compound; space group; system; theory; remark; volume [Å³/atom]; experiment
tetragonal Ag₂MgI₄; P4̄2m; -; WC; -; 36; -
monoclinic BaSiS₃; C2/m; -; r²SCAN; -; 25; -
orthorhombic Rb₃ClI₂; Immm; -; GGA-PBEsol; -; 44; -
LaAgZn2; F-43m; -; MS-B86bl; -; 21; -
Ag4Au2TaNbSe3S5; Pm; -; r2SCAN+SOC; -; 28; -
monoclinic Mg₄TaNbN₆; Cm; (100) biaxial strain, ε = +2.4%; r²SCAN; -; 14; -
cubic LiAgTe; F4̄3m; -; PET-OMAD-S (machine-learned potential); -; 23; -
rhombohedral Cu₂WBr₆; R3̄; -; r2SCAN+rVV10; -; 25; -
rhombohedral LiH; R3m; (0001) biaxial strain, ε = -3%; GGA-PBEsol; -; 8; unstrained LiH (Fm-3m): volume = 8.45 Å³/atom (diffraction)
trigonal In₂GaTe₂Se; P3̄m1; (112̄0) biaxial strain, ε = +1.5%; HSE; -; 27; -
monoclinic Li₂In₂TeSe₃; C2; -; HSE; -; 28; -
GaAl5SbAs5; P3m1; -3% biaxial strain in the (0001) plane; GFN1-xTB (tight binding); -; 22; -
TiTaS; P4/nmm; -; rVV10; -; 17; -
SmIr2Sn2; I4/mmm; -; r²SCAN; -; 22; -
rhombohedral CsNa₂RhCl₆; R3̄; -; MACE-MPA-0 (machine-learned potential); -; 32; -
HfTa2W3; Amm2; -; PET-MAD-S 1.6 (machine-learned potential); -; 17; -
trigonal TiO₂; P3̄m1; -; vdW-DF2; -; 12; TiO2 (P42/mnm): volume = 10.41 Å³/atom (diffraction)
tetragonal Zr₄InGa; I422; -; r²SCAN; -; 22; -
monoclinic Zn₂Hg₃STe₄; Cm; -; BLYP; -; 34; -
monoclinic BaCO₃; -; 4 GPa; GGA-PBEsol; doubtful: it relaxed to a cell whose proportions differ from the given one's by over 8%; 14; BaCO3 (Pnma) at ambient pressure: volume = 15.19 Å³/atom (diffraction)
tetragonal Li₂MgSiSe₄; I4̄; -; PET-MAD-S 1.6 (machine-learned potential); -; 24; -
monoclinic In₃N₂As; Cm; -; HSE; -; 19; -
orthorhombic RbLiCdSeS; C222₁; -; rMS-RPBEl; -; 28; -
rhombohedral Ga₄C₃; R3̄m; (0001) biaxial strain, ε = +1.6%; PET-OMat-S (machine-learned potential); -; 13; -